When a (001) slab of NaCl-type InAs (8.5 Å film) is calculated with PBEsol+SOC, the density of states within about 0.2 eV of the Fermi level is 0.587 states/eV per atom.

We ran PET-OMat-S (machine-learned potential) on a (001) slab of ramsdellite MnO2 (Pnma, #62) (4.6 Å film) (remark: not the ground state) and found that its surface energy is 0.67 J/m2.

We ran PBE+D3(BJ) on an ultrathin sheet of monoclinic MgH4ZnO4 (P2/m, #10) (2 layers) and found that its ionization potential is 3.83 eV.

We ran r2SCAN+rVV10 on a (100) slab of orthorhombic palladium nickel gallium arsenide (PdNiGaAs) (Pmn21, #31) (3.5 Å film) (remark: doubtful: it includes the strain energy of another functional's geometry) and found that its surface energy is 1.27 J/m2.

We ran DFT-PBE on a (100) slab of orthorhombic CrCTe (Pmn21, #31) (8.5 Å film) and found that its density of states within about 0.2 eV of the Fermi level is 0.380 states/eV per atom, its spin polarisation near the Fermi level is 75.87 % and its largest spin moment on one atom is 2.252 μB.

When a (100)-oriented film of WGeSi (about 8 Å thick, with C for the outermost Ge) is calculated with DFT-PBEsol, the density of states within about 0.2 eV of the Fermi level is 0.488 states/eV per atom.

We ran PBE0 on InGaAl2Se6 (P1) and found that its calculated widest gap near the Fermi level is 2.979 eV and its calculated gap between filled and empty levels is 2.979 eV.

We ran DFT-PBE on the (110) surface of CoFe (Pm-3m) (9.9 Å film) and found that its work function is 4.11 eV.

When cubic intermetallic Pd12In3Pb (Im-3m, #229) is calculated with DFT-PBEsol (remark: doubtful: it includes the strain energy of another functional's geometry), the energy of mixing from Pd3In and Pd3Pb in the Pm-3m structure is 2.800 meV/atom.

We ran DFT (LDA) on an ultrathin sheet of orthorhombic tungsten telluride (WTe2) (Pmn21, #31) (1 layer) and found that its work function is 3.93 eV. As measured, WTe2 (Pmn21) has a work function of 4.9 eV ((001) face, laser ARPES).

When a (110) slab of orthorhombic intermetallic Fe2PtCo (Pmmm, #47) (4.2 Å film) is calculated with EAM (force field), the surface energy is 2.16 J/m2.

We ran revPBE+D3(BJ) on the Mg_In defect in hexagonal ordered In0.5Ga0.5S (P-6m2, #187) (1 in 8) (remark: doubtful: the moment doesn't fit the electron count, so bands are partly filled on this k-mesh) and found that its calculated widest gap near the Fermi level is 0.840 eV and its calculated gap between filled and empty levels is 0.000 eV.

When the H_i^{×} defect in AlB2-type HfB2 (P6/mmm, #191) (24-atom cell) is calculated with DFT (LDA), the density of states within about 0.4 eV of the Fermi level is 0.128 states/eV per atom.

When cubic cadmium lead oxide (Cd2PbO4) (Fd-3m, #227) is calculated with PBE+D3(BJ) (remark: doubtful: it includes the strain energy of another functional's geometry), the formation energy is -0.95 eV/atom.

When the Al_Ge defect in rhombohedral ordered Ge0.125Si0.875 (R3, #146) (1 in 4) is calculated with DFT-PBEsol, the lattice constant a is 9.436 Å, the lattice constant c is 5.725 Å, the mean distance from the doped site to its 4 nearest neighbours is 2.467 Å and the change in volume per atom is 0.154 %.

When a (0001) slab of rhombohedral Bi (15.5 Å film) is calculated with DFT-r2SCAN, the surface energy is 0.17 J/m2. Experimentally, Bi (phase not stated) has a mean surface energy of 0.5 J/m² (513 K).

When a sheet of Sb2Se2Te (R-3m) (3 layers) is calculated with HSE03, the electron affinity is 4.68 eV.

We ran PET-MAD-S 1.6 (machine-learned potential) on a (001) slab of tetragonal niobium hydride (NbH) (I4/mmm, #139) (5.9 Å film) and found that its surface energy is 2.62 J/m2.

We ran DFT-PBEsol on orthorhombic Zr2CN (Pmmm, #47) (under +3% of biaxial strain in the (100) plane ({110} on the underlying cubic axes)) and found that its density of states within about 0.4 eV of the Fermi level is 0.260 states/eV per atom.

We ran MACE-MPA-0 (machine-learned potential) on PtNiGeSi (Pmn21) and found that its bulk modulus is 150 GPa.

We ran HSE06@PBE on a (010) slab of orthorhombic indium aluminum nitride (In2AlN3) (Imm2, #44) (15.2 Å film) and found that its electron affinity is 4.32 eV.

When a (001) slab of cubic yttrium phosphide (YP) (Fm-3m, #225) (11.2 Å film) is calculated with PBE+SOC, the work function is 3.96 eV.

When an ultrathin sheet of monoclinic ZrTiSe3Te (Pm, #6) (1 layer) is calculated with PET-MAD-S 1.6 (machine-learned potential) (remark: doubtful: it includes the strain energy of another functional's geometry), the formation energy is -1.26 eV/atom.

We ran PET-OMat-S (machine-learned potential) on rhombohedral ordered Ga0.8Al0.2P (R3m, #160) and found that its lowest optical phonon at the zone centre (negative if imaginary) is 56.80 cm⁻¹.